hybrid DFT (HSE06) gives tetragonal ZnPdSe2 [P4_2/mmc] a calculated least direct gap of 1.91 eV and a calculated band gap with spin-orbit coupling of 0.82 eV.
DFT (r2SCAN) predicts that monoclinic Li8Hf7N12 [C2/m] has a calculated least direct gap of 2.02 eV.
hybrid DFT (HSE06) predicts that triclinic Si4O8Se [P1] has a calculated least direct gap of 2.86 eV and a calculated band gap with spin-orbit coupling of 2.64 eV.
When GeSe2 (P21/c) is measured, the band gap is 2.5 eV (crystalline). hybrid DFT (HSE06) gives beta-GeSe2 [P2_1/c] a calculated least direct gap of 2.44 eV.
hybrid DFT (HSE06) gives triclinic Al6CrV4SiO24 [P1] a calculated least direct gap of 2.78 eV.
DFT (r2SCAN) predicts that triclinic InMo2O4 [P-1] has a calculated least direct gap of 0.54 eV.
In the lab, LaAlO3 (amorphous) shows a band gap of 5.6 eV. In the lab, LaAlO3 (perovskite, R-3c) shows a band gap of 5.6 eV. hybrid DFT (HSE06) gives tetragonal LaAlO3 [I4/mcm] a calculated least direct gap of 5.03 eV and a calculated band gap with spin-orbit coupling of 4.94 eV.
hybrid DFT (HSE06) gives pyrite-type MgSe2 a calculated least direct gap of 2.86 eV and a calculated band gap with spin-orbit coupling of 2.62 eV.
hybrid DFT (HSE06) predicts that tetragonal Y2AlThN4H [I4/mcm] has a calculated least direct gap of 3.22 eV and a calculated band gap with spin-orbit coupling of 3.02 eV.
When CuTaO3 (R-3c) is measured, the band gap is 2.23 eV (powder, diffuse reflectance). hybrid DFT (HSE06) predicts that monoclinic CuTaO3 [C2/m] has a calculated least direct gap of 2.93 eV.
hybrid DFT (HSE06) predicts that Al7Te8I5 [P1] has a calculated least direct gap of 2.74 eV and a calculated band gap with spin-orbit coupling of 2.57 eV.
r²SCAN+rVV10 predicts that ScSbO4 [P21/c] has a calculated least direct gap of 3.03 eV.
hybrid DFT (HSE06) predicts that Cd2BeO3 [Cmcm] has a calculated least direct gap of 1.86 eV.
r²SCANh predicts that tetragonal KLa2AlSe5 [I4/mcm] has a calculated least direct gap of 1.63 eV, a calculated band gap with spin-orbit coupling of 1.63 eV, a density of 4.94 g/cm³ and an energy above competing phases of 51 meV/atom.
hybrid DFT (HSE06) gives SnClF2 [Cm] a calculated least direct gap of 4.42 eV.
DFT (r2SCAN) gives rhombohedral Ca3TeO6 [R-3] a calculated least direct gap of 4.16 eV.
hybrid DFT (HSE06) predicts that tetragonal Zn5Se4F2 [I4_1/amd] has a calculated least direct gap of 2.82 eV.
HSE06+D3 gives W3S14 [P3] a calculated least direct gap of 2.58 eV, a calculated band gap with spin-orbit coupling of 2.21 eV, a density of 4.32 g/cm³ and an energy above competing phases of 48 meV/atom.
hybrid DFT (HSE06) predicts that monoclinic Cs3Ga3Te2S4 [C2/c] has a calculated least direct gap of 3.07 eV and a calculated band gap with spin-orbit coupling of 2.78 eV.
hybrid DFT (HSE06) predicts that tetragonal Li2HgGeO4 [I-42m] has a calculated least direct gap of 3.12 eV and a density of 6.15 g/cm³.
hybrid DFT (HSE06) predicts that monoclinic LiNbO2F2 [P2_1/c] has a calculated least direct gap of 5.23 eV and a calculated band gap with spin-orbit coupling of 5.12 eV.
hybrid DFT (HSE06) predicts that orthorhombic CsCu2VS4 [Ama2] has a calculated least direct gap of 2.31 eV and a calculated band gap with spin-orbit coupling of 2.15 eV.
hybrid DFT (HSE06) predicts that monoclinic K2BeSiS4 [C2] has a calculated least direct gap of 4.60 eV.
hybrid DFT (HSE06) predicts that trigonal ordered W0.5Mo0.5O3 [P3m1] has a calculated least direct gap of 3.47 eV.
hybrid DFT (HSE06) predicts that monoclinic Ni3Al4O9 [C2/m] has a calculated least direct gap of 5.05 eV.
hybrid DFT (HSE06) predicts that tetragonal Ba3AcMnFeTi2O12 [I4_1/amd] has a calculated least direct gap of 3.12 eV.
hybrid DFT (HSE06) gives EuIn11Ge6Te35I [P1] a calculated least direct gap of 1.39 eV.
hybrid DFT (HSE06) gives Cs2SrF4 [I4/mmm] a calculated least direct gap of 7.72 eV.
DFT (r2SCAN) predicts that triclinic Be3B7N7Te3 [P-1] has a calculated least direct gap of 2.88 eV.
hybrid DFT (HSE06) predicts that monoclinic Mg4Zn7O11 [Cc] has a calculated least direct gap of 3.41 eV.
hybrid DFT (HSE06) predicts that tetragonal Ag2BeGeS4 [I-4] has a calculated least direct gap of 2.70 eV and a density of 4.45 g/cm³.
hybrid DFT (HSE06) predicts that triclinic Hf6O11F2 [P-1] has a calculated least direct gap of 5.95 eV.